Computed values

1. cementite-type Pd3Si: PBE volume 14.8 Å³ per atom
2. K2Au2SnS4 [P-1]: vdW-DF2 volume 29.7 Å³ per atom [experiment: volume = 26.85 Å³/atom (diffraction)]
3. BaMn2P2 [I4/mmm, #139]: SCAN volume 21.0 Å³ per atom [experiment: volume = 21.29 Å³/atom (diffraction)]
4. CrSb2 [Pnnm, #58]: r2SCAN volume 23.5 Å³ per atom [experiment: volume = 22.59 Å³/atom (diffraction)]
5. A15 Mo3Si: r²SCAN0 volume 14.2 Å³ per atom [experiment: volume = 14.58 Å³/atom (diffraction)]
6. sphalerite-type CuF: optB86b-vdW volume 14.0 Å³ per atom
7. SiI4 [Pa-3, #205]: r²SCAN+D4 volume 43.4 Å³ per atom [experiment: volume = 42.98 Å³/atom (diffraction)]
8. cubic BAs [F-43m, #216]: r²SCAN+D4 volume 13.5 Å³ per atom [experiment: volume = 13.63 Å³/atom (diffraction)]